Calculated properties

At the HSE06+D3(BJ) level, As1 Bi3 Se3 Te3 (space group R3m, #160) (keeping the Bi3SbSe3Te3 lattice) shows a computed band gap of 0.87 eV.

According to HISS, Ba1 Ni2 O7 Sn2 (space group I4/mmm, #139) (remark: not the ground state) has a largest spin moment on one atom of 1.777 μB.

According to GGA-PBEsol, Bi2 O7 Te2 (space group C2/m, #12) ([100] axis strained uniaxially by -2%) (remark: without LO-TO splitting) has a highest zone-center phonon of 681 cm-1.

At the HSE level, As1 Ba1 O8 P1 Zr1 (space group Cm, #8) shows a volume of 15.7 Å³/atom.

According to r²SCAN, As2 Au1 Ge1 (space group C2/m, #12) (P = 20 GPa) (remark: without LO-TO splitting) has a highest zone-center phonon of 237 cm-1.

At the GGA-PBEsol level, Ta2 W3 Zr1 (space group P2/m, #10) (remark: without LO-TO splitting) shows a highest zone-center phonon of 208 cm-1.

According to DD-RSH-CAM, wurtzite beryllium oxide (space group P6_3mc, #186) (biaxial ε_∥ = -1%, (10-10) plane) has a computed smallest direct gap of 12.10 eV. As measured, unstrained BeO (P63mc) has a band gap of 10.6 eV.

According to HSE, Ba1 Ir1 Rh1 (space group Imma, #74) has a density of states within about 0.2 eV of the Fermi level of 0.594 states/eV per atom, a shear modulus (Hill average) of 45.09 GPa, a Young's modulus (Hill average) of 120.7 GPa, a Poisson's ratio (Hill average) of 0.338, a longitudinal speed of sound in a polycrystal of 3.924 km/s and a transverse speed of sound in a polycrystal of 1.941 km/s.

At the AM05 level, Cu1 Fe1 Hf2 (space group Fm-3m, #225) shows a formation energy of -0.21 eV/atom.

At the GGA-PBEsol level, Fe1 Ge1 Mn2 (space group P4/mmm, #123) shows a volume of 11.6 Å³/atom.

According to r²SCAN, Cu1 Fe1 Pd1 Pt1 (space group F222, #22) has a magnetic moment of 1.00 μB/atom.

At the HSE12s level, Nb1 Ni1 Sn1 (space group F-43m, #216) shows a volume of 17.4 Å³/atom.

According to r²SCAN, Mg2 Se4 Sn1 (space group I-42m, #121) (keeping the Mg2GeSe4 lattice) has a lowest optical phonon at the zone centre (negative if imaginary) of 72.53 cm⁻¹, a mean electronic relative permittivity of 5.202, a long-wavelength refractive index (mean over directions) of 2.281 and a birefringence (extraordinary less ordinary index) of 0.000.

At the GGA-PBEsol level, Si3 Ta1 Ti2 (space group P2/m, #10) shows a lowest optical phonon at the zone centre (negative if imaginary) of 36.71 cm⁻¹.

According to HSEsol, CsScTe2 (space group P63/mmc) (remark: without LO-TO splitting) has a highest zone-center phonon of 255 cm-1.

At the HLE17 level, CoSbS (cobalt antimony sulfide) (space group P2_13, #198) shows a computed band gap of 0.49 eV. In the lab, CoSbS (phase not stated) shows a band gap of 0.69 eV (from high-temperature resistivity, resistivity Arrhenius fit).

At the r²SCAN level, Ag2 Ga2 Y1 (space group I4/mmm, #139) shows a computed band gap of 0.00 eV.

According to GGA-PBEsol, Be4 Hg2 S3 Se3 (space group P3m1, #156) has a volume of 18.9 Å³/atom.

At the r²SCAN level, Rb4SeTe (space group R-3m) shows a volume of 47.8 Å³/atom.

At the GGA-PBEsol level, Ru4Zn2GaGe (space group P4/mmm) shows an elastic constant C33 of 308.8 GPa, an elastic constant C44 of 131.1 GPa, a Poisson's ratio (Hill average) of 0.312, a longitudinal speed of sound in a polycrystal of 5.799 km/s, a transverse speed of sound in a polycrystal of 3.032 km/s and an elastic Debye temperature of 426.8 K.

According to GGA-PBEsol, stannite Cu2HgGeS4 (space group I-42m) (-1% biaxial strain in the (110) plane) has a volume of 19.2 Å³/atom. In the lab, unstrained Cu2HgGeS4 (I-42m) shows a volume of 19.84 Å³/atom (diffraction).

According to GGA-PBEsol, Al6 B1 Ga1 N8 (space group F-43m, #216) (remark: without LO-TO splitting) has a highest zone-center phonon of 771 cm-1.

According to PET-OMat-S (machine-learned potential), Mg3Zn5S5Te3 (space group P3m1) has an elastic constant C44 of 16.36 GPa, a Poisson's ratio (Hill average) of 0.320, a longitudinal speed of sound in a polycrystal of 4.427 km/s, a transverse speed of sound in a polycrystal of 2.280 km/s and an elastic Debye temperature of 260.6 K.

According to GGA-PBEsol, Ga4 P1 Sb3 (space group P-43m, #215) ([111] axis strained uniaxially by -1.5%) has a volume of 26.0 Å³/atom.

According to HSE, Tl2PbI4 (space group C2/m) has a mean distance from the Tl site to its 12 nearest neighbours of 4.065 Å.

At the WC level, MgCd2Te3 (space group P-3m1) shows a density of states within about 0.2 eV of the Fermi level of 0.357 states/eV per atom.

According to r²SCAN, Al4 Ca3 Cd2 (space group P-62m, #189) has a volume of 23.4 Å³/atom.

At the DFT-LDA level, Ag2 In1 Sr1 (space group F-43m, #216) shows a computed band gap of 0.00 eV.

At the HSE level, La6 O1 S1 Sc2 (space group Fm-3m, #225) shows a bulk modulus of 52 GPa.

At the PET-OMAD-S (machine-learned potential) level, Al5P4As (space group I-4m2) shows a bulk modulus of 80 GPa.

According to HSE, C2 Cs1 O2 (space group C2/m, #12) ([010] axis strained uniaxially by +1.2%) has a computed band gap of 4.23 eV.

According to HSE, Ge1 O6 Si1 Sn1 (space group P312, #149) has an electron effective mass of 0.29 m_e.